WGeSi (Amm2) by MACE-MPA-0 (machine-learned potential) → bulk modulus 231 GPa
Ti₂ZrHf₂N₅ (C2/m) by PET-OMAD-S (machine-learned potential) → bulk modulus 256 GPa
NbTiSi₄ (Amm2), (010) face, 3.5 Å film by PBE → work function 4.75 eV
scheelite WCaO₄ by HSE06@PBE → theoretical smallest direct gap 5.848 eV
zinc-blende BeS by HSE06 → theoretical widest gap near the Fermi level 4.095 eV, theoretical gap between filled and empty levels 4.095 eV [lab value: band gap = 5.5 eV]
AlInCu₂O₄ (C2/m), (010) face, 7.7 Å film by PBE → electron affinity 4.37 eV
alpha-SnO (P4/nmm), sheet, 3 layers by PBEsol+D3(BJ) → ionization potential 4.21 eV [lab value: SnO (P4/nmm): ionisation energy = 4.65 eV (film, p-type, measured in air, photoelectron spectroscopy in air)]
MoTiS₂Se₂ (P6̄m2), Se_S[0], 24-atom cell, from the pure elements by LDA (remark: doubtful: it includes the strain energy of another functional's geometry) → formation energy 0.51 eV
alpha-Bi, (112̄0) face, 13.8 Å film by RPBE → density of states within about 0.2 eV of the Fermi level 0.261 states/eV per atom
cotunnite (PbCl₂) (Pnma) by PET-MAD-S 1.6 (machine-learned potential) → formation energy -1.41 eV per atom [lab value: formation enthalpy = -359 kJ/mol (orthorhombic)]
Bi₂MnTe₄ (R3̄m), freestanding sheet, 2 layers by LDA → largest spin moment on one atom 4.409 μB
Zn₂Ag (P6₃/mmc), (101̄0) face, 4.4 Å film by r2SCAN (remark: doubtful) → work function 4.33 eV
TiGeSi (Fdd2), (010) face, 10.8 Å film by RPBE (remark: doubtful: it includes the strain energy of another functional's geometry) → surface energy 1.50 J/m²
Cd4Te3S (Pm-3m) by PBEsol (remark: doubtful) → density of states within about 0.4 eV of the Fermi level 0.305 states/eV per atom
2H-TaS₂ by PBE+D3(BJ) → volume 18.5 Å³ per atom [lab value: volume = 19.18 Å³/atom (diffraction)]
Ti₂Se₃Te (P3m1), As_Se (site 3 of 3), 1 in 12 by r²SCAN+rVV10 (remark: doubtful: it includes the strain energy of another functional's geometry) → substitution energy 1.54 eV
AuCoC₂Se₂ (Pc) by PBE → lattice constant a 5.424 Å, lattice constant b 5.625 Å, lattice constant c 5.414 Å, density 8.805 g/cm³, mean distance to the nearest neighbour 1.997 Å, β of the conventional cell 90.99 °
GeSi3 (P3) by PBE → lattice constant a 6.746 Å, lattice constant c 6.434 Å
gamma''-FeN by r2SCAN → density of states within about 0.2 eV of the Fermi level 0.557 states/eV per atom, mean Fermi velocity 4.029 10⁵ m/s
Co₂Fe (P3̄m1), (112̄0) face, 3.7 Å film by PBEsol → mean distance to the nearest neighbour 2.319 Å, distance between the film's outermost nuclei 2.385 Å, shortest distance between two atoms 2.214 Å
TaZr (Cmmm), (010) face, 7.2 Å film by r²SCAN+D3(BJ)-ATM+SOC → surface energy 1.98 J/m²
SnCdAs₂ (R3̄m), (112̄0) face, 6.0 Å film by PBEsol → work function 4.21 eV
C54 TiGe2 (Fddd) by revPBE → density of states within about 0.2 eV of the Fermi level 0.344 states/eV per atom
ZnLi (Pm3̄m), (110) face, 4.3 Å film by PBE+D3(BJ) → density of states within about 0.2 eV of the Fermi level 0.565 states/eV per atom